crystal & space group & system & functional & remark & result & lab value \\
\hline
Rb4K4Se3S & Pm & - & r²SCAN & - & hole conductivity effective mass (directional harmonic mean) 1.670 mₑ; highest Γ-point phonon frequency of the simulation cell 181.9 cm^-1; excess enthalpy over a mechanical mixture of Pnma RbKS and Pnma RbKSe 1.846 meV atom⁻¹ & - \\
In3Se2S2 & C2/m & (001) in-plane biaxial strain of -3% & r²SCAN & - & volume per atom 23.1 Å³ per atom & - \\
Mg3CdTe4 & P-43m & at 1 GPa & LDA & - & computed lowest direct band-gap energy E_dir 1.684 eV & Mg3CdTe4 (alloy, F-43m): band gap = 2.8 eV (film) \\
tungsten trioxide (WO3) & P-421m & - & r²SCAN & without LO-TO splitting & top zone-centre optical mode 1059 cm^-1 & - \\
ZnAl2SnN4 & I-4 & - & PBEsol & - & lowest zone-center optical phonon frequency (negative if imaginary) 167.1 cm^-1; average high-frequency dielectric constant 5.806; polarization-averaged long-wavelength refractive index 2.410 & - \\
GeSi8C & R3m & - & PBEsol & - & volume per atom 18.3 Å³ per atom & - \\
V2WRu & Fm-3m & external pressure of 3 GPa & LDA & - & volume per atom 13.2 Å³ per atom & - \\
MgHgS2 & C2/m & on the lattice of MgHgSe2 & WC & - & computed band gap 1.40 eV & - \\
rock-salt zirconium nitride & Fm-3m & - & r²SCAN-L & - & density of states within about 0.2 eV of the Fermi energy 0.342 states/eV per atom; average Fermi velocity 9.930 10⁵ m/s & - \\
CaAu2GeS4 & I222 & - & HSE06 & - & lowest zone-center optical phonon frequency (negative if imaginary) 40.56 cm^-1 & - \\
Nb2Ni3Co & R-3m & - & optB88-vdW & - & volume per atom 12.9 Å³ per atom & - \\
K4ZnSb2 & R-3m & biaxially strained by +2% in the (10-10) plane, cell otherwise fixed & PET-OMAD-S+D3(BJ) (machine-learned potential) & - & strain energy E_s 3.370 meV atom⁻¹; mean in-plane stress σ_∥ (positive = tensile) 0.680 GPa & - \\
HfZrZnGa & I-4m2 & - & PBEsol & - & bulk modulus 119 GPa & - \\
Mn5Fe & Cmmm & - & OFR2 & doubtful & total magnetic moment per atom 0.03 μB per atom & - \\
Ti3Ir2Ge3 & P-62m & - & optB88-vdW & - & computed band gap 0.00 eV & - \\
In5P2AsSb2 & R3m & - & HISS & - & computed band gap 0.21 eV & - \\
RuMo5Al2 & P-4m2 & - & r²SCAN & - & formation energy from the elements -0.25 eV per atom & - \\
TiW2O8 & P-3m1 & - & r²SCAN+D3(BJ) & - & computed band gap 2.90 eV & - \\
LaCoP & I41md & - & PBEsol & without LO-TO splitting & top zone-centre optical mode 324 cm^-1 & - \\
LaIr & R-3m & - & LDA & - & computed band gap 0.00 eV & - \\
TiOsTe & F-43m & - & B3LYP & - & computed band gap 1.71 eV & - \\
SrYAl4 & I-4m2 & - & HSE06 & - & computed band gap 0.00 eV & - \\
CoPtSi4 & P4/mmm & external pressure of 6 GPa & LDA & - & volume per atom 13.5 Å³ per atom & - \\
Si2STe2Se & Cm & - & r²SCAN+rVV10 & - & conduction-band effective mass 0.53 mₑ & - \\
MgB2C2 & Pnnm & - & r²SCAN & - & volume per atom 9.2 Å³ per atom & - \\
ZrMg5 & P2/m & - & optB86b-vdW & - & density of states within about 0.4 eV of the Fermi energy 0.670 states/eV per atom & - \\
stannite CZTS & - & - & HSE06 & - & computed band gap 1.16 eV & - \\
TiNbGaAl & Pmmm & (100) in-plane biaxial strain of -1% & PET-OMat-S (machine-learned potential) & - & lowest zone-center optical phonon frequency (negative if imaginary) 155.0 cm^-1 & - \\
HfPtNi2 & P4/mmm & - & r²SCAN & - & density of states within about 0.2 eV of the Fermi energy 0.241 states/eV per atom; average Fermi velocity 2.825 10⁵ m/s & - \\
MgYPd4 & F-43m & - & PET-OMat-S (machine-learned potential) & - & aggregate compressional wave velocity V_P 4.747 km/s; transverse acoustic velocity v_T in polycrystalline form 2.467 km/s; Debye temperature Θ_D from the average sound velocity 313.3 K & - \\
LaScCu2Ga2 & P-3m1 & external pressure of 3 GPa & rMS-RPBEl & - & density of states within about 0.2 eV of the Fermi energy 0.565 states/eV per atom & - \\
K2TlVSe4 & I-42m & +2% [001] uniaxial strain & PET-OMat-S+D3(BJ) (machine-learned potential) & without LO-TO splitting & top zone-centre optical mode 368 cm^-1 & - \\